Calculated properties

| Formula | Space group | Case | lab value | Method | Remark | ε_inf |
|---|---|---|---|---|---|---|
| phenacite (Be2SiO4) | - | - | - | PBE | - | 2.88 |
| LiBa4Ta3O12 | P63mc | on the r2SCAN+D4 structure | - | r2SCAN | - | 4.34 |
| fergusonite SmNbO4 | - | on the r2SCAN+D4 structure | - | r2SCAN | - | 4.47 |
| dolomite CaMg(CO3)2 | R-3 | - | - | r2SCAN | - | 2.66 |
| orthorhombic bismuth tantalum oxide BiTaO4 | Pnna | - | - | HSE06+D3 | - | 5.05 |
| stibnite-type Bi2S3 | - | - | electronic permittivity = 10.9 (orthorhombic) | PBE+D3 | - | 14.9 |
| β-Bi2Mo2O9 | - | - | - | r2SCANh | - | 4.68 |
| orthorhombic bismuth magnesium vanadium oxide BiMg2VO6 | Pnma | on the r2SCAN+rVV10 structure | - | r2SCAN | - | 3.81 |
| NaI | Fm-3m | - | electronic permittivity = 2.91 (rock-salt, square of optical refractive index) | B3LYP | - | 3.04 |
| wurtzite BeO | P63mc | - | electronic permittivity = 3 (optical dielectric constant) | B3LYP | - | 2.89 |
| wurtzite CdS | P6_3mc | - | electronic permittivity = 5.27 (298 K) | revPBE | - | 5.93 |
| BaSi2O5 | Pnma | on the r2SCAN+D4 structure | - | r2SCAN | - | 2.64 |
| rock-salt CoO | - | - | electronic permittivity = 5.3 (295 K) | PBEsol+U | on the crystal relaxed again in that, with a U of 3.32 eV on Co | 6.57 |
| CdCl2-type NiCl2 | R-3m | - | - | HSE06 | - | 3.10 |
| orthorhombic barium yttrium copper oxide BaY2CuO5 | Pnma | - | - | HSEsol | - | 4.24 |
| wulfenite (PbMoO4) | - | - | - | r2SCAN | - | 4.91 |
| cubic diamond (C) | - | - | electronic permittivity = 5.7 | HSEsol | - | 5.57 |
| orthorhombic YFeO3 | - | - | - | PBEsol | - | 14.9 |
| corundum-type Mg4Ta2O9 | P-3c1 | - | - | HSE06+D3 | - | 3.48 |
| orthorhombic Sb2Se3 | - | - | electronic permittivity = 15.1 (Sb2S3 type, single crystal, along c, 90 K, infrared reflectivity) | PBE | - | 15.5 |
| euclase (BeAlSiO4(OH)) | - | - | - | B3LYP | - | 2.67 |
| eskolaite (Cr2O3) | - | on the r2SCAN+U structure | electronic permittivity = 6.5 (square of refractive index) | r2SCAN+U with independent particles and G0W0's gap | - | 5.70 |
| rock-salt PbSe | Fm-3m | - | electronic permittivity = 23 (rocksalt, 300 K) | r2SCAN+D3 | - | 17.6 |
| BaSm2CuO5 | Pnma | - | - | LDA | - | 9.07 |
| Ba2TbNbO6 | I4/m | on the r2SCAN+rVV10 structure | - | r2SCAN | - | 4.47 |
| monoclinic CaCuP2O7 | P2_1/c | on the r2SCAN+rVV10 structure | - | HSE06 | on the structure from r²SCAN+rVV10 | 2.86 |
| rock-salt KBr | - | on the r2SCAN+rVV10 structure | electronic permittivity = 2.34 | r2SCAN+rVV10 with independent particles and HSE06's gap | - | 2.59 |
| monoclinic CaTe2O5 | P2_1/c | - | - | r2SCANh | - | 3.40 |
| rutile TiO2 | P4_2/mnm | on the r2SCAN structure | electronic permittivity = 6.34 (average over crystal directions) | r2SCAN with independent particles and HSE06's gap | - | 5.99 |
| trigonal iron bromide FeBr2 | P-3m1 | on the r2SCAN structure | - | HSE06 | on the structure from r²SCAN | 3.73 |
| cubic BaF2 | Fm-3m | - | electronic permittivity = 2.157 (fluorite, 80 K) | PBE | - | 2.34 |
| alpha-CuN3 | - | - | - | RPBE | - | 2.56 |